Computed values

Nb6Mn6BeSi3As2 [P21/m, No. 11]
functional: r²SCAN
formation energy: -0.52 eV per atom

Pd2CoSb [Fm-3m], double counting: fixed, bands: r2scan, kelvin: 600
functional: r2SCAN+DMFT at 600 K with a fixed double counting, paramagnetic
paramagnet's gap by DMFT: 0.0 eV
paramagnet's largest lasting local moment along one axis by DMFT: 1.40 μB
largest instantaneous local moment along one axis by DMFT: 1.76 μB

MgMn2Ga [I4/mmm, No. 139]
functional: r²SCAN
calculated band gap: 0.00 eV

YRhWO6 [P21]
functional: r²SCAN
net magnetic moment: 0.00 μB per atom

Bi2S5 [I4, No. 79]
functional: r2SCAN+rVV10
calculated band gap: 1.52 eV

senarmontite (Sb2O3), NM calculation
functional: r2SCAN+rVV10
volume: 17.1 Å³ per atom
experiment: Sb2O3 (Fd-3m): volume 17.34 Å³/atom (diffraction)

Cr7Ge [Pm-3, No. 200]
functional: r²SCAN
remark: the magnetic order is undecided
largest atomic moment: 2.47 μB
magnetisation: 0.23 T
size of the spin polarisation at Fermi level: 9 %
lead of parallel spins over the best other order: -59 meV per magnetic atom

Bi4O5S [Pca21]
functional: r2SCAN+rVV10
net magnetic moment: 0.00 μB per atom

Hg2Se [R-3m, No. 166]
functional: r2SCAN+rVV10
calculated band gap: 0.00 eV

Al3CO2 [R-3m, No. 166]
functional: r2SCAN+rVV10
volume: 10.1 Å³ per atom

Fe2IrBe [Imma]
functional: revTPSS
largest atomic moment: 2.39 μB
magnetisation: 1.26 T
size of the spin polarisation at Fermi level: 20 %
lead of parallel spins over the best other order: 23 meV per magnetic atom

MgTa2Mn [I4/mmm, No. 139]
functional: r²SCAN
net magnetic moment: 0.00 μB per atom

Na4Mn3SiO7 [P3, No. 143]
functional: r2SCAN+U
formation energy: -1.97 eV per atom

MnZr3N5 [P63/mmc, No. 194]
functional: r²SCAN
largest atomic moment: 2.94 μB
magnetisation: 0.00 T
size of the spin polarisation at Fermi level: 0.00 %
lead of parallel spins over the best other order: -79 meV per magnetic atom

zinc-blende GeC
functional: r2SCAN+rVV10
volume: 11.8 Å³ per atom

Ba3Fe2Sc2As2O5 [I4/mmm]
functional: r²SCAN
shear modulus: 52 GPa
Young's modulus: 131 GPa